Simulation summary

At the r2SCAN level, LaIrSi3 (I4mm) (-1% biaxial strain in the (001) plane) shows an atomic volume of 18 Å^3/atom. Measurements on unstrained LaIrSi3 (I4mm) find a volume of 18.04 Å³/atom (diffraction). According to PET-OMAD-S (machine-learned potential), sphalerite ZnSe (at 1 GPa) has an atomic volume of 22 Å^3/atom. In experiments on ZnSe (F-43m) at ambient pressure, the volume is 22.55 Å³/atom (diffraction). At the r2SCAN level, fcc Cu (-0.8% biaxial strain in the (001) plane) shows an atomic volume of 11 Å^3/atom. As measured, unstrained Cu (Fm-3m) has a volume of 11.81 Å³/atom (diffraction). At the EAM (force field) level, 4H-Ag shows an atomic volume of 17 Å^3/atom. As measured, it has a volume of 18.04 Å³/atom (diffraction). According to CHGNet 0.3.0+D3(BJ) (machine-learned potential), zinc-blende GaAs (F-43m) (+1.5% biaxial strain in the (001) plane) has an atomic volume of 22 Å^3/atom. In the lab, unstrained GaAs (F-43m) shows a volume of 22.59 Å³/atom (diffraction). At the LDA level, TiHfCN (P4/mmm) shows an atomic volume of 11 Å^3/atom. At the PBEsol+D3(BJ) level, rock-salt LuS (Fm-3m) shows an atomic volume of 18 Å^3/atom. Experimentally, it has a volume of 18.85 Å³/atom (diffraction). At the PBEsol level, Sc3RhAu2 (P-3m1) shows an atomic volume of 18 Å^3/atom. According to PBEsol, rock-salt ScAs (Fm-3m) (+2.4% biaxial strain in the (001) plane) has an atomic volume of 21 Å^3/atom. When unstrained ScAs (Fm-3m) is measured, the volume is 20.39 Å³/atom (diffraction). According to PBE+D3(BJ), ordered In0.5Al0.5P (P-4m2) has an atomic volume of 23 Å^3/atom. At the rSCAN level, α-Sn shows an atomic volume of 35 Å^3/atom. Measurements on it find a volume of 34.19 Å³/atom (diffraction). At the PET-OMat-S (machine-learned potential) level, Hf2NbCN2 (P3m1) shows an atomic volume of 12 Å^3/atom. At the PBEsol level, cubic K3Sb shows an atomic volume of 37 Å^3/atom. As measured, it has a volume of 38.29 Å³/atom (diffraction). At the MEAM (force field) level, osbornite (TiN) shows an atomic volume of 10 Å^3/atom. When it is measured, the volume is 9.51 Å³/atom (diffraction). According to r2SCAN, Heusler LiNi2Ge (Fm-3m) has an atomic volume of 11 Å^3/atom. According to WC, Li (Fm-3m) has an atomic volume of 20 Å^3/atom. When it is measured, the volume is 21.35 Å³/atom (diffraction). At the r2SCAN level, ZrIr3 (P63/mmc) shows an atomic volume of 16 Å^3/atom. In experiments on ZrIr3 (Pm-3m), the volume is 15.33 Å³/atom (diffraction). At the r2SCAN+D3(BJ)-ATM level, In2Sn (Fm-3m) shows an atomic volume of 30 Å^3/atom. At the CHGNet 0.3.0+D3(BJ) (machine-learned potential) level, LiI (Fm-3m) (-0.75% biaxial strain in the (001) plane) shows an atomic volume of 25 Å^3/atom. Measurements on unstrained LiI (Fm-3m) find a volume of 27.00 Å³/atom (diffraction). At the LDA level, RbLaO2 (R-3m) (at 7.5 GPa) shows an atomic volume of 17 Å^3/atom. When RbLaO2 (R-3m) at ambient pressure is measured, the volume is 19.82 Å³/atom (diffraction). According to PET-OMat-S (machine-learned potential), ScAlN2 (P-4m2) (+0.75% biaxial strain in the (100) plane) has an atomic volume of 13 Å^3/atom. At the PBE level, rock-salt PbSe (Fm-3m) (+0.75% biaxial strain in the (001) plane) shows an atomic volume of 31 Å^3/atom. Experimentally, unstrained PbSe (Fm-3m) has a volume of 28.45 Å³/atom (120 K, diffraction). According to PBE+D3(BJ), rock-salt BaTe (Fm-3m) (+1.5% uniaxial strain along [110]) has an atomic volume of 43 Å^3/atom. In experiments on unstrained BaTe (Fm-3m), the volume is 42.62 Å³/atom (diffraction). According to PBE, CsCl-type CsI (Pm-3m) has an atomic volume of 48 Å^3/atom. In the lab, CsI (Pm-3m) shows a volume of 47.62 Å³/atom (diffraction). At the r2SCAN level, SnHfO4 (Cmmm) shows an atomic volume of 12 Å^3/atom. According to PBEsol, rock-salt KCl (Fm-3m) has an atomic volume of 30 Å^3/atom. Experiment gives it a volume of 31.08 Å³/atom (298 K, diffraction). According to PET-OMAD-S (machine-learned potential), Cs2TiCl6 (Fm-3m) (+1.6% biaxial strain in the (001) plane) has an atomic volume of 30 Å^3/atom. In experiments on unstrained Cs2TiCl6 (Fm-3m), the volume is 29.64 Å³/atom (diffraction). According to PBEsol, Hg2S (Pn-3m) has an atomic volume of 35 Å^3/atom. At the EAM (force field) level, TaTiAl6 (Cmmm) shows an atomic volume of 17 Å^3/atom. At the PBE level, ordered Cd0.75Hg0.25S (P-4m2) shows an atomic volume of 26 Å^3/atom. At the PET-OMAD-S (machine-learned potential) level, Ga3Ni2 (P-3m1) shows an atomic volume of 14 Å^3/atom. In experiments on Ga3Ni2 (P-3m1), the volume is 13.89 Å³/atom (diffraction). At the RPBE level, cubic Sr2Si shows an atomic volume of 38 Å^3/atom. Experiment gives Sr2Si (Pnma) a volume of 33.35 Å³/atom (diffraction).